Computed values

Crystal  Symmetry  Case  experiment  Theory  Remark  Result
In3Al4P3As4  R3m  -  -  PBE+D3(BJ)  -  hole effective mass (harmonic mean over directions) 0.258 m_0
MgIn3  P4/mmm  initial symmetry P4/mmm  -  SevenNet-l3i5 (machine-learned potential)  without LO-TO splitting  maximum zone-center phonon frequency (no LO-TO splitting) 149 cm^-1
LaYSc2O6  R32  -  -  DFT-PBE  -  hole effective mass (harmonic mean over directions) 0.809 m_0
indium sesquitelluride  -  free-standing 2D crystal  -  hybrid DFT (HSE06)  -  calculated energy gap 0.00 eV
lead(II) tellurite  P2_1/m  uniaxial strain ∥ [010]: +1%  -  HSE06@PBE  -  calculated energy gap 3.42 eV
cubic zirconium(IV) carbide  -  -  zone-centre TO phonon = 13 THz (zone-centre optical mode, TO and LO not distinguished)  AM05  without LO-TO splitting  maximum zone-center phonon frequency (no LO-TO splitting) 442 cm^-1
ZnInGaTe4  C2  +3% equibiaxial strain in (001)  -  DFT (r2SCAN)  -  hole effective mass (harmonic mean over directions) 0.252 m_0; strain energy per atom 11.84 meV per atom; average in-plane normal stress (+ tensile, − compressive) 1.918 GPa
MnIr3  Cmcm  (001) plane strained biaxially by +2%, remaining dimensions unchanged  -  DFT-PBEsol  -  mean density of states in a window of roughly ±0.4 eV centred on EF 0.993 states/eV per atom; largest on-site spin moment 2.294 Bohr magnetons; strain energy per atom 23.66 meV per atom; average in-plane normal stress (+ tensile, − compressive) 13.40 GPa
B2 AlPt  Pm-3m  -  -  SevenNet-l3i5 (machine-learned potential)  without LO-TO splitting  maximum zone-center phonon frequency (no LO-TO splitting) 195 cm^-1
Pt2Sn3  P6_3/mmc  -  -  DFT-PBE  -  ΔEf -0.50 eV/atom
C54 titanium disilicide  -  +1% equibiaxial strain in (001)  -  DFT-PBE  -  mean density of states in a window of roughly ±0.2 eV centred on EF 0.372 states/eV per atom; strain energy per atom 2.311 meV per atom; average in-plane normal stress (+ tensile, − compressive) 3.115 GPa
SnCdGe2N4  Cm  -  -  GLLB-SC  -  calculated Eg (direct) 1.343 eV
Ba2NbZrO6  P4/mmm  -4.5% equibiaxial strain in (100)  -  SevenNet-0 (machine-learned potential)  -  V/N 14.1 Å³ per atom
In2AlSbAs2  P3m1  +1.6% biaxial strain in the (0001) plane, other dimensions held  -  DFT-PBEsol  -  average nearest-neighbor distance ⟨dNN⟩ 2.606 Å; smallest first-neighbour distance of arsenic 2.467 Å; maximum distance from As to its first-shell neighbors 2.671 Å
Li4PCl  R-3m  (0001) plane strained biaxially by +2%, remaining dimensions unchanged  -  DFT (LDA)  -  hole effective mass (harmonic mean over directions) 0.452 m_0; strain energy per atom 3.805 meV per atom; average in-plane normal stress (+ tensile, − compressive) 1.703 GPa
AgP2BiS6  -  sheet, on the lattice of AgP2BiSe6  -  PET-OMAD-S (machine-learned potential)  doubtful: a control may not isolate what it is meant to, or may not be quite as described  lowest optical-branch frequency at the BZ center (negative for an imaginary mode) 26.75 cm^-1
InGaAlP3  Cm  +1.6% equibiaxial strain in (100)  -  DFT-PBEsol  -  hole effective mass (harmonic mean over directions) 0.232 m_0; strain energy per atom 5.372 meV per atom; average in-plane normal stress (+ tensile, − compressive) 2.489 GPa
CsCdClI2  Pmmm  -1% equibiaxial strain in (010)  -  HSE06@PBE  -  calculated energy gap 2.47 eV
AgCuIn2Se4  Aem2  -  -  hybrid DFT (HSE06)  doubtful: it includes the strain energy of another functional's geometry  energy difference ΔE with respect to the I-4 ordered configuration 37.28 meV per atom
AlB2-type magnesium diboride  P6/mmm  uniaxial strain ∥ [1-100]: +4.5%  unstrained MgB2 (P6/mmm): volume = 9.68 Å³/atom (diffraction)  PBE+D4  -  V/N 9.8 Å³ per atom
NbMoS4  R3m  uniaxial strain ∥ [1-100]: +1.6%  -  GFN1-xTB (tight binding)  -  V/N 16.9 Å³ per atom
ZrTa2C3  C2/m  -  -  r2SCAN+SOC  doubtful: it includes the strain energy of another functional's geometry  energy difference ΔE with respect to the P21/m ordered configuration 0.554 meV per atom
HfNbC2  P4/mmm  +0.8% equibiaxial strain in (100)  -  DFT (r2SCAN)  -  mean density of states in a window of roughly ±0.2 eV centred on EF 0.286 states/eV per atom; mean carrier speed at the Fermi energy 7.429 10⁵ m/s; strain energy per atom 2.876 meV per atom; average in-plane normal stress (+ tensile, − compressive) 4.926 GPa
NbW2MoSe8  Pmm2  -  -  DFT-PBEsol  doubtful: the average over energy may be far from the value at the Fermi level itself, and can even change the other way  mean density of states in a window of roughly ±0.4 eV centred on EF 0.256 states/eV per atom
ThPb  I4_1/amd  -  -  BLYP  -  mean density of states in a window of roughly ±0.2 eV centred on EF 1.230 states/eV per atom; mean carrier speed at the Fermi energy 3.137 10⁵ m/s
rock-salt ScN  Fm-3m  +3% biaxial strain in the (001) plane, other dimensions held  ScN (Fm-3m): highest zone-centre phonon = 340.7 cm⁻¹ (film, spectroscopic ellipsometry)  DFT (LDA)  without LO-TO splitting  maximum zone-center phonon frequency (no LO-TO splitting) 323 cm^-1
HfGeO4  I41/a  -  -  PBE0@PBE  -  calculated Eg (direct) 6.698 eV
Co  Fm-3m  -  bulk modulus = 182 GPa (300 K)  DFT-PBE  -  incompressibility 210 GPa
InAsS4  -  free-standing 2D crystal, strained +1% along both in-plane axes  -  DFT-PBE  -  strain energy per atom 1.570 meV per atom; mean in-plane stress (σxx + σyy)/2 (negative in compression) 0.809 N/m
NiPt  Pm-3m  -  -  DFT-PBE  -  mean density of states in a window of roughly ±0.2 eV centred on EF 1.699 states/eV per atom
Sr2ZrSnO6  I4/m  +2% equibiaxial strain in (110)  -  PET-OMat-S (machine-learned potential)  -  V/N 14.4 Å³ per atom
titanium disulphide  P-3m1  -  volume = 19.14 Å³/atom (diffraction)  PBE+D2  -  V/N 19.3 Å³ per atom